t-Se, -2% biaxial strain in the (11-20) plane; PBE+D3(BJ) (remark: doubtful); static dielectric constant: 26.6 [measured: unstrained Se (hexagonal, P3121): static permittivity = 8.5 (300 K)]
ordered Sn0.5GeSi1.5N4 (space group Pm, No. 6), +1% uniaxial strain along [001]; PBE; static dielectric constant: 10.2
RbF (space group Fm-3m, No. 225), on the lattice of CsF; PBE (remark: doubtful); static dielectric constant: 23.7 [measured: unstrained RbF (NaCl structure, Fm-3m): static permittivity = 6.5 (300 K)]
KInS2 (space group R-3m, No. 166), on the lattice of KLuS2; PBE; static dielectric constant: 14.7
GaAl2Sb3 (space group Imm2), +2.25% uniaxial strain along [010]; PBEsol (remark: doubtful); static dielectric constant: 15.7
ordered Cd0.5Zn0.5S0.5Se0.5 (space group P3m1, No. 156); PBE (remark: doubtful); static dielectric constant: 10.4
Al4Te2SeS (space group P3m1), at 2 GPa; PBE+D3(BJ) (remark: doubtful); static dielectric constant: 10.2
KAsO2 (space group Pbcm), -2% biaxial strain in the (100) plane; PBEsol; static dielectric constant: 7.1
rutile GeO2 (space group P42/mnm), -0.8% uniaxial strain along [100]; PBEsol; static dielectric constant: 13.8 [measured: unstrained GeO2 (P42/mnm): static permittivity = 14.5 (single crystal, in the basal plane, infrared reflectance)]
Li2HOI (space group Pnma, No. 62), +3.6% shear strain between [100] and [010]; PBE; static dielectric constant: 5.0
Ga5Al3N8 (space group P3m1); PBE; static dielectric constant: 10.0
Na3Y3Se5S (space group Cm, No. 8), at 1 GPa; PBEsol; static dielectric constant: 13.6